DFT results

[DFT-r2SCAN] LiMgLaPd2 (space group F222): density of states within about 0.4 eV of the Fermi level = 0.436 states/eV per atom, highest zone-centre vibration of the computed cell = 381.8 cm⁻¹, energy of mixing from Mg2LaPd2 and Li2LaPd2 in the I4/mmm structure = -15.57 meV/atom
[HSEsol] Ti4Fe (space group I4/m): density of states within about 0.2 eV of the Fermi level = 0.835 states/eV per atom
[HSE06+BSE] KNa2TlBrCl3 (space group Pm), -1.5% biaxial strain in the (001) plane: binding energy of the lowest direct exciton = 0.779 eV, energy of the lowest bright exciton = 3.837 eV, refractive index at 589 nm with excitons = 2.010
[optB88-vdW] Co2HfSi2 (space group I4/mmm), biaxial ε∥ = -0.75%, (100) plane: volume = 13.2 Å³/atom
[DFT-HSE06] Ti3ReCo2 (space group P4/mmm): volume = 13.6 Å³/atom
[DFT-HSE06] CsRbAg2Te2 (space group P-3m1): calculated smallest direct gap = 1.327 eV
[DFT-HSE06] Sc4Sb3Se (space group Pmm2): density of states within about 0.2 eV of the Fermi level = 0.298 states/eV per atom
[DFT (LDA)] RbScTe2 (space group R-3m), ε_[1-100] = -0.5%, uniaxial: calculated band gap = 0.53 eV
[r²SCANh] La4Sc2O9 (space group P3m1), same cell size and shape as La4Y2O9: calculated smallest direct gap = 4.423 eV
[RPA@r²SCAN] ScZn2 (space group Cmmm): energy of formation = -0.35 eV/atom
[DFT-PBEsol] KNa2BP2 (space group I4/mmm): hole mass (harmonic mean over directions) = 0.941 m_e
[MACE-MPA-0 (machine-learned potential)] Ga2Al3P3As2 (space group R3m), biaxial ε∥ = +0.5%, (0001) plane: energy relative to the unstrained cell = 0.606 meV/atom, mean in-plane stress, positive in tension = 0.881 GPa
[DFT-HSE06] L12 HfPt3 (space group Pm-3m): volume = 16.0 Å³/atom; vs experiment: HfPt3 (P63/mmc): volume = 15.83 Å³/atom (diffraction)
[DFT-HSE06] HfTaWMo (space group Pmmm) (remark: without LO-TO splitting): top optical phonon = 205 cm-1
[PET-OMAD-S (machine-learned potential)] CuAuCdSiTe4 (space group I-4): volume = 28.8 Å³/atom
[r²SCAN+D3(BJ)-ATM] Y4In2O9 (space group Cm) (remark: doubtful: it includes the strain energy of another functional's geometry): energy of formation = -3.16 eV/atom
[vdW-DF3-opt1] Y6C3SeS2 (space group C2/m): energy of formation = -1.43 eV/atom
[DFT-r2SCAN] Sr2Bi2O2Te3 (space group C2/m): static permittivity = 41.8
[PBEsol+D3(BJ)] ordered Ga2Te1.5Se1.5 (space group P1): volume = 26.2 Å³/atom
[DFT-PBEsol] BaMgSbF (space group P4/nmm): lowest optical phonon at the zone centre (negative if imaginary) = 65.71 cm⁻¹
[vdW-DF-cx] CaNiC (space group P4_2/mmc): volume = 15.5 Å³/atom
[DFT-HSE06] Ca3ZnO4 (space group Cmmm), ε_[001] = -0.8%, uniaxial: calculated band gap = 4.64 eV
[DFT-PBEsol] Mg5STe4 (space group I-4m2) (remark: without LO-TO splitting): top optical phonon = 306 cm-1
[HISS+SOC] Ti3AgN2 (space group P6_3/mmc): calculated band gap = 0.00 eV
[DFT-HSE06] LiBrF6 (space group R-3m) (remark: doubtful: two programs disagree under PBEsol): volume = 17.5 Å³/atom
[MACE-MPA-0 (machine-learned potential)] SrPt2ZnAl (space group I-4m2): energy of formation = -0.84 eV/atom
[DFT (LDA)] Ga7N3Sb4 (space group R3): density of states within about 0.4 eV of the Fermi level = 0.192 states/eV per atom
[DFT-HSE06] MgBe2ZnS4 (space group P-42m), -1% biaxial strain in the (001) plane: calculated band gap = 4.15 eV
[DFT-r2SCAN] ScInOSe2 (space group P4/nmm): energy of formation = -1.85 eV/atom
[TM] rocksalt indium monotelluride: volume = 29.1 Å³/atom; vs experiment: volume = 29.22 Å³/atom (diffraction)
[mBEEF] Ca2PtH4 (space group I4/mmm): volume = 12.7 Å³/atom
[GAM] NaCuAl2O4 (space group R-3m), superlattice period 2 + 2: onset of strong absorption (10 per μm) = 3.011 eV, reflectance at 589 nm = 13.13 %, refractive index at 589 nm = 2.131, extinction coefficient at 589 nm = 0.092, refractive index at 193 nm = 1.858, extinction coefficient at 193 nm = 0.456